Simulation summary

| Crystal | Space group | Case | Method | Remark | Result | experiment |
|---|---|---|---|---|---|---|
| BaNi₂As₂ | C2/m | +2% biaxial strain in the (001) plane, other dimensions held | DFT (LDA) | - | near-Fermi-level density of states (DOS, window half-width ≈ 0.2 eV) 0.761 states/eV per atom | - |
| L10 NiFe | P4/mmm | - | DFT-PBEsol | - | near-Fermi-level density of states (DOS, window half-width ≈ 0.2 eV) 0.621 states/eV per atom; mean magnitude of the group velocity on the Fermi surface 4.495 10⁵ m/s; spin polarization P close to the Fermi level -35.27 %; largest local spin magnetic moment μ_spin 2.564 Bohr magnetons | NiFe (alloy, Fm-3m): ordered moment 2.6 μB (for Fe, neutron diffuse scattering) |
| orthorhombic NiGe | Pnma | +1.6% uniaxial strain along [100], other dimensions held | DFT-r2SCAN | - | near-Fermi-level density of states (DOS, window half-width ≈ 0.2 eV) 0.300 states/eV per atom; strain-induced change in total energy 2.600 meV atom⁻¹; uniaxial stress (tension positive) 3.907 GPa | - |
| NaCl-type AgF | - | - | optB88-vdW | - | near-Fermi-level density of states (DOS, window half-width ≈ 0.2 eV) 0.614 states/eV per atom; mean magnitude of the group velocity on the Fermi surface 1.614 10⁵ m/s | - |
| In₂NiSn | P3m1 | - | DFT-PBE | - | near-Fermi-level density of states (DOS, window half-width ≈ 0.2 eV) 0.532 states/eV per atom | - |
| W2Co2CuAl3 | Pmmm | at 8 GPa | DFT-PBE | - | near-Fermi-level density of states (DOS, window half-width ≈ 0.2 eV) 0.739 states/eV per atom | - |
| bcc In | - | - | rev-vdW-DF2 | - | near-Fermi-level density of states (DOS, window half-width ≈ 0.2 eV) 0.469 states/eV per atom; second-order elastic constant C11 35.77 GPa; second-order elastic constant C12 35.79 GPa; second-order elastic constant C44 9.97 GPa | - |
| Ti2CO | R-3m | +2% biaxial strain in the (11-20) plane, other dimensions held | DFT-PBE | - | near-Fermi-level density of states (DOS, window half-width ≈ 0.2 eV) 0.455 states/eV per atom; strain-induced change in total energy 13.21 meV atom⁻¹; mean in-plane normal stress in the tension-positive convention 9.786 GPa | - |
| TaW3N4 | Amm2 | -1% biaxial strain in the (001) plane | DFT-PBE | - | near-Fermi-level density of states (DOS, window half-width ≈ 0.2 eV) 0.469 states/eV per atom; strain-induced change in total energy 4.953 meV atom⁻¹; mean in-plane normal stress in the tension-positive convention -7.680 GPa | - |
| hcp Ru | P6₃/mmc | at 2.5 GPa | MS2 | - | near-Fermi-level density of states (DOS, window half-width ≈ 0.2 eV) 0.772 states/eV per atom; mean magnitude of the group velocity on the Fermi surface 6.676 10⁵ m/s | - |
| B2 RuAl | Pm3̄m | -2.4% uniaxial strain along [001] | DFT (LDA) | - | near-Fermi-level density of states (DOS, window half-width ≈ 0.2 eV) 0.785 states/eV per atom; mean magnitude of the group velocity on the Fermi surface 5.585 10⁵ m/s | - |
| NbP | P6₃/mmc | started as NiAs type | DFT-r2SCAN | - | near-Fermi-level density of states (DOS, window half-width ≈ 0.2 eV) 0.398 states/eV per atom | - |
| MoAg | P6̄m2 | - | DFT-r2SCAN | - | near-Fermi-level density of states (DOS, window half-width ≈ 0.2 eV) 0.690 states/eV per atom; mean magnitude of the group velocity on the Fermi surface 6.314 10⁵ m/s | - |
| Nb₂WMo₂ | C2/m | +2.4% uniaxial strain along [010], other dimensions held | PW91 | - | near-Fermi-level density of states (DOS, window half-width ≈ 0.2 eV) 0.545 states/eV per atom | - |
| PtSnWSe₆ | P3m1 | on the lattice of PtSnWS6 | rev-vdW-DF2 | doubtful | near-Fermi-level density of states (DOS, window half-width ≈ 0.2 eV) 0.174 states/eV per atom | - |
| W₂Mo | P3̄m1 | +1.5% biaxial strain in the (0001) plane | revPBE | - | near-Fermi-level density of states (DOS, window half-width ≈ 0.2 eV) 0.503 states/eV per atom; mean magnitude of the group velocity on the Fermi surface 7.590 10⁵ m/s | - |
| NbReS₂Se₂ | P6̄m2 | -2% uniaxial strain along [1-100] | SCAN | - | near-Fermi-level density of states (DOS, window half-width ≈ 0.2 eV) 0.633 states/eV per atom | - |
| Ru3Ir | Imm2 | -1.6% biaxial strain in the (100) plane | DFT-PBE | - | near-Fermi-level density of states (DOS, window half-width ≈ 0.2 eV) 0.805 states/eV per atom; mean magnitude of the group velocity on the Fermi surface 5.966 10⁵ m/s; strain-induced change in total energy 16.15 meV atom⁻¹; mean in-plane normal stress in the tension-positive convention -11.56 GPa | - |
| TiVMoN₃ | P3m1 | at 1.5 GPa | DFT-PBEsol | - | near-Fermi-level density of states (DOS, window half-width ≈ 0.2 eV) 0.521 states/eV per atom | - |
| Cu₃Sn | P6₃/mmc | at 3 GPa | DFT (LDA) | doubtful: the k-mesh, or the interpolation on it, may be too coarse | near-Fermi-level density of states (DOS, window half-width ≈ 0.2 eV) 0.291 states/eV per atom | - |
| Hf₅C₂N₃ | R3̄m | - | DFT-PBEsol | - | near-Fermi-level density of states (DOS, window half-width ≈ 0.2 eV) 0.225 states/eV per atom | - |
| Cr₃Fe₃Ge₂ | Amm2 | +1.5% shear strain between [100] and [010] | DFT-PBEsol | - | near-Fermi-level density of states (DOS, window half-width ≈ 0.2 eV) 0.919 states/eV per atom; spin polarization P close to the Fermi level 1.06 %; largest local spin magnetic moment μ_spin 1.944 Bohr magnetons; strain-induced change in total energy 0.510 meV atom⁻¹; shear stress τ 0.924 GPa | - |
| FeCoMnNi | Pmmm | on the lattice of FeCoPtNi | DFT-PBE | - | near-Fermi-level density of states (DOS, window half-width ≈ 0.2 eV) 1.622 states/eV per atom; spin polarization P close to the Fermi level -13.54 %; largest local spin magnetic moment μ_spin 2.760 Bohr magnetons | - |
| orthorhombic PdGe | - | +3.6% shear strain between [100] and [001] | DFT-r2SCAN | - | near-Fermi-level density of states (DOS, window half-width ≈ 0.2 eV) 0.248 states/eV per atom | - |
| AuBe5-type ZrNi5 | F-43m | +1.2% biaxial strain in the (111) plane | DFT (LDA) | - | near-Fermi-level density of states (DOS, window half-width ≈ 0.2 eV) 1.212 states/eV per atom; spin polarization P close to the Fermi level -28.22 %; largest local spin magnetic moment μ_spin 0.293 Bohr magnetons | - |
| HfCoSi | F-43m | -2.25% biaxial strain in the (110) plane, other dimensions held | DFT-PBEsol | - | near-Fermi-level density of states (DOS, window half-width ≈ 0.2 eV) 1.471 states/eV per atom; mean magnitude of the group velocity on the Fermi surface 1.692 10⁵ m/s; spin polarization P close to the Fermi level -20.64 %; largest local spin magnetic moment μ_spin 0.378 Bohr magnetons; strain-induced change in total energy 19.45 meV atom⁻¹; mean in-plane normal stress in the tension-positive convention -9.169 GPa | - |
| WRu₂Co | P4/mmm | - | rSCAN | - | near-Fermi-level density of states (DOS, window half-width ≈ 0.2 eV) 0.792 states/eV per atom; mean magnitude of the group velocity on the Fermi surface 4.209 10⁵ m/s | - |
| AuCu₃Sn₄ | P2/m | +0.5% biaxial strain in the (001) plane | DFT-PBEsol | - | near-Fermi-level density of states (DOS, window half-width ≈ 0.2 eV) 0.325 states/eV per atom; mean in-plane normal stress in the tension-positive convention 0.484 GPa | - |
| ZrSi4C3Ge2 | R3m | - | r2SCAN+rVV10 | - | near-Fermi-level density of states (DOS, window half-width ≈ 0.2 eV) 0.291 states/eV per atom | - |
| NaSrNbBiO6 | F-43m | on the lattice of NaBaNbBiO6 | DFT-PBEsol | - | near-Fermi-level density of states (DOS, window half-width ≈ 0.2 eV) 0.179 states/eV per atom | - |
| TiWCr₂C₂ | P4mm | -1.5% uniaxial strain along [110] | DFT (LDA) | - | near-Fermi-level density of states (DOS, window half-width ≈ 0.2 eV) 0.607 states/eV per atom | - |
| Ti₃NbN₄ | P4/mmm | +2.4% uniaxial strain along [110], other dimensions held | DFT-PBE | - | near-Fermi-level density of states (DOS, window half-width ≈ 0.2 eV) 0.449 states/eV per atom; uniaxial stress (tension positive) 12.56 GPa | - |